First-principles data

aluminium nitride(11-20) (6.3 Å thick) was studied in MEAM (force field), where its surface energy equals 1.78 J/m².
Within PBEsol, Pb (space group Fm-3m) is found to have a Drude plasma energy (mean over directions) of 9.492 eV and a resistivity times mean free path, ρλ (mean over directions) of 7.947 10⁻¹⁶ Ω m². Experiment gives it a plasma energy of 7.36 eV (Drude fit by eye to infrared optical constants).
RuNi2Si6 (space group Immm) was studied in PET-OMat-S (machine-learned potential), where its lowest optical phonon at the zone centre (negative if imaginary) equals 109.5 cm⁻¹.
GaAlInH9 (space group #156) was studied in PET-MAD-S 1.6 (machine-learned potential) (remark: doubtful: the cell and its end members may not have kept one structure), where its energy of mixing from GaAl2H9 and GaIn2H9 in the P-3m1 structure equals 10.53 meV/atom.
An isolated sheet of BiSbTe3 (space group #160) (2 ML) was studied in r²SCAN+rVV10, where its theoretical band gap equals 0.71 eV.
The (010) surface of W2Mo (space group Fmmm) (8.9 Å film) was studied in PBEsol, where its density of states within about 0.2 eV of the Fermi level equals 0.781 states/eV per atom.
A neutral Si antisite on the C site (Si(C)) in Ge4Si3C (space group #160) (32-atom simulation cell) was studied in PBEsol, where its density of states within about 0.4 eV of the Fermi level equals 0.123 states/eV per atom.
Within optB88-vdW, SiGeO4(100) (space group #65) (12.3 Å thick) is found to have a theoretical band gap of 2.30 eV.
Within RPBE, ZrTiSi2(100) (space group #31) (3.7 Å thick) (remark: doubtful: it includes the strain energy of another functional's geometry) is found to have a surface energy of 1.71 J/m².
Sb incorporated on the Mg sublattice (Sb(Mg)) (site 1 of 2) in Mg2SnSiN4 (space group #82) (substitution level 1/8) was studied in PBEsol (remark: doubtful), where its net spin moment of the cell equals 0.153 μB and its largest spin moment on one atom equals 0.031 μB.
GeS (space group R3m) (under -3% of biaxial strain in the (0001) plane) was studied in PBE, where its lattice constant a equals 3.684 Å.
Within CHGNet 0.3.0 (machine-learned potential), tetragonal barium iron arsenide(101) (11.3 Å thick) is found to have a surface energy of 0.54 J/m².